Calculated properties

compound  space group  system  theory  result  observed
BaAl(BO3)F2  P6_3/m, No. 176  -  DFT-r2SCAN  shear modulus G 44 GPa; Young's modulus (Y) 111 GPa  -
Sc2TiSi  P4/nmm, No. 129  -  DFT-r2SCAN  V/N 20.3 Å3/atom  -
LaMnN2  C2  -  DFT-r2SCAN  largest site-resolved magnetic moment 3.07 Bohr magnetons; volume magnetization μ0M 0.00 T; energetic preference for ferromagnetism over the lowest-lying alternative ordering -233 meV per magnetic atom  -
W5Si2  P4/nmm, No. 129  no spin  DFT-r2SCAN  ΔEf -0.13 eV/atom  -
Zn2InN  P3, No. 143  -  DFT-r2SCAN  theoretical density 7.08 g/cm³; E_compound − E_competing phases 64 meV/atom; cohesive energy per atom 2.52 eV/atom; DOS at the Fermi level 0.15 per eV per atom  -
Al2Si  P21/m  no spin  DFT-r2SCAN  ΔEf 0.10 eV/atom  -
Zn3Sb2As4  C2/c  -  r2SCAN+rVV10  theoretical density 5.31 g/cm³; E_compound − E_competing phases 20 meV/atom; cohesive energy per atom 2.68 eV/atom  -
α-LiAlH4  -  -  r2SCAN, harmonic  lowest optical phonon frequency ω_opt(Γ) in r2SCAN (< 0 if imaginary) 105 cm-1; max. phonon frequency at q = 0 (r2SCAN, without NAC) 1920 cm-1; r2SCAN minimum phonon frequency ω_min over cell-doubling modes (< 0 if imaginary) 43 cm-1; wavenumber of the largest imaginary mode at the r²SCAN level (written as negative, 0 if absent) 0 cm-1; r²SCAN maximum phonon frequency ω_max 1927 cm-1; mean vibrational frequency from the r²SCAN functional 775 cm-1  highest zone-centre phonon 1829 cm⁻¹ (alpha, monoclinic, powder, 300 K, Raman spectroscopy)